DFT results

HfTa5Ti4Si6 in Amm2 by SevenNet-l3i5 (machine-learned potential) (remark: without LO-TO splitting) => highest phonon wavenumber at q = 0 (without LO–TO splitting) 410 cm⁻¹
BaHf2O6Sr in P4/mmm, biaxially strained by +1.6% in the (110) plane by PET-OMat-S+D3(BJ) (machine-learned potential) => mean atomic volume 14.5 A^3/atom
beta1-trinickel silicide, biaxially strained by +1.2% in the (111) plane by PET-OMat-S (machine-learned potential) => ΔE vs. the undeformed cell 4.305 meV atom⁻¹, half-trace of the in-plane stress tensor (compression negative) 5.207 GPa
Nb4S3Se4Te in P3m1, in the unit cell of Mo4S3Se4Te by rev-vdW-DF2 (remark: doubtful) => DOS near E_F (about ±0.4 eV) 0.791 states/eV per atom
Co2Pd in P-3m1, biaxially strained by -1% in the (0001) plane by LDA (VWN) => DOS near E_F (about ±0.2 eV) 0.847 states/eV per atom, average Fermi velocity 3.876 10⁵ m/s, spin polarization near the Fermi level -56.01 %, largest atomic spin magnetic moment 1.747 μB
Ag5S4Sb in Cmc21, biaxially strained by +1% in the (010) plane by PBEsol => mean atomic volume 20.1 A^3/atom; vs experimental value: unstrained Ag5S4Sb (Cmc21): volume = 21.06 Å³/atom (diffraction)
S3SeSr4 in Pm-3m by MACE-MPA-0 (machine-learned potential) => longitudinal sound speed in the polycrystalline material 4.786 km/s, polycrystalline transverse sound velocity 2.855 km/s, Debye temperature derived from elastic moduli 307.1 K
Ge4SSeTe2 in Pm, (001)-plane biaxial strain: -2.4%, cell clamped out of plane by r2SCAN+rVV10 (remark: doubtful: the gap is so narrow that the bands may be crossed or inverted) => calculated lowest direct bandgap 0.660 eV
GeIr6SiTa in P-6 by MACE-MPA-0 (machine-learned potential) => Hill shear modulus 42.52 GPa, Hill-averaged Young's modulus 121.8 GPa, C11 357.4 GPa, C12 324.4 GPa, C13 225.2 GPa, C33 421.6 GPa
CrGeTe3, sheet, +2.4% biaxial strain in its plane by PBEsol => magnetic moment per atom 0.60 μ_B/atom
NiRu in P4/mmm, in the unit cell of NiFe by PBE => magnetic moment per atom 0.00 μ_B/atom
paratellurite (tellurium(IV) oxide) by PBE => mean atomic volume 15.5 A^3/atom; vs experimental value: volume = 14.66 Å³/atom (diffraction)
AlB3N2As2 in Cm by GFN1-xTB (tight binding) => direction-averaged hole mass m_h (harmonic mean) 0.316 mₑ
C5N8Sn in I-4 by PET-OMat-S (machine-learned potential) => C11 132.1 GPa, C12 120.1 GPa, C13 76.36 GPa, C33 415.4 GPa, C44 65.59 GPa
InPbSi in P63/mmc by r2SCAN => lattice parameter a 5.182 Å, length of lattice vector c 6.357 Å, D_calc 7.865 g/cm^3, avg. NN distance r_NN 3.054 Å
MoSSe, 2D slab, biaxially strained in plane by +1% by HSE06@PBE (remark: doubtful) => ionization potential 5.59 eV
Ag2BrF in Amm2, at 8 GPa by PBEsol => mean atomic volume 16.4 A^3/atom
CdHgSe2 in P3m1, biaxially strained by -4.5% in the (11-20) plane by PET-MAD-S 1.6 (machine-learned potential) => softest optical mode frequency at q = 0 (negative if unstable) 23.69 cm⁻¹
CSi3 in Fmm2 by PBEsol => mean atomic volume 15.2 A^3/atom
Al2NP in P-4m2 by MACE-MPA-0 (machine-learned potential) => formation enthalpy -0.84 eV per atom
NbO5Ta in Pm, -1% strain applied along the [001] axis by PBE => calculated band gap 1.98 eV
In3O6Ti in R3, +2.4% strain applied along the [11-20] axis by PBEsol => DOS near E_F (about ±0.2 eV) 0.318 states/eV per atom, spin polarization near the Fermi level 34.18 %, largest atomic spin magnetic moment 0.213 μB, ΔE vs. the undeformed cell 3.665 meV atom⁻¹, axial stress under uniaxial loading (tensile positive) 4.026 GPa
PtAgCuAl in Pmmm, -1.6% uniaxial strain along [010] by PBEsol => DOS near E_F (about ±0.2 eV) 0.393 states/eV per atom, average Fermi velocity 6.758 10⁵ m/s, ΔE vs. the undeformed cell 0.717 meV atom⁻¹, axial stress under uniaxial loading (tensile positive) -0.967 GPa
Ga2LaO6Y in R32 by PBEsol => lattice parameter a 5.478 Å, length of lattice vector c 13.09 Å, D_calc 6.784 g/cm^3, avg. NN distance r_NN 2.035 Å, min. La–1NN distance 2.354 Å, d_max from La to its first coordination shell 2.354 Å